DFT results

At the DFT (PBEsol) level, In2Ga4ScAlSe12 [P1, no. 1] shows an average volume per atom of 23.5 A^3/atom.

According to PET-MAD-S 1.6 (machine-learned potential), body-centered cubic Si [Im-3m, no. 229] has an average volume per atom of 14.1 A^3/atom. Measurements on Si (Fd-3m) find a volume of 20.02 Å³/atom (298 K, diffraction).

At the PBE+D3(BJ) level, wurtzite InN [P63mc, no. 186] (+1.5% biaxial strain in the (10-10) plane) shows an average volume per atom of 16.2 A^3/atom. In experiments on unstrained InN (P63mc), the volume is 15.39 Å³/atom (diffraction).

At the DFT (r2SCAN) level, Sr2HfSnO6 [Fm-3m, no. 225] shows an average volume per atom of 13.6 A^3/atom.

At the rev-vdW-DF2 level, tetragonal PbO shows an average volume per atom of 20.5 A^3/atom. In experiments on PbO (P4/nmm), the volume is 19.84 Å³/atom (diffraction).

At the DFT (PBE) level, ordered Si1.5Sn0.5C [I-4m2, no. 119] shows an average volume per atom of 15.6 A^3/atom.

According to DFT (PBEsol), TaVH [Cm] has an average volume per atom of 11.1 A^3/atom.

According to PET-OMat-S (machine-learned potential), TaCoNiAl [P4mm, no. 99] has an average volume per atom of 13.0 A^3/atom.

According to rev-vdW-DF2, GeTiO3 [R-3] has an average volume per atom of 14.2 A^3/atom.

At the MACE-MPA-0 (machine-learned potential) level, PbHfO2S [Pmm2, no. 25] (at 16 GPa) shows an average volume per atom of 15.8 A^3/atom.

According to DFT (LDA), SnPbSeTe [Pmn21, no. 31] has an average volume per atom of 28.9 A^3/atom.

At the PET-OMat-S (machine-learned potential) level, α-Sr2VO4 [I4/mmm] shows an average volume per atom of 13.9 A^3/atom. In experiments on it, the volume is 13.22 Å³/atom (diffraction).

At the EAM (force field) level, Ti6Co3Al7 [Pmm2] shows an average volume per atom of 16.0 A^3/atom.

According to PET-OMat-S (machine-learned potential), Li16Nb2N8O [R-3, no. 148] has an average volume per atom of 9.7 A^3/atom.

At the DFT (PBE) level, CuAl2 [P-3m1, no. 164] shows an average volume per atom of 14.7 A^3/atom. As measured, CuAl2 (I4/mcm) has a volume of 14.96 Å³/atom (diffraction).

According to DFT (PBEsol), InAlSe3 [P63/mmc, no. 194] has an average volume per atom of 24.1 A^3/atom.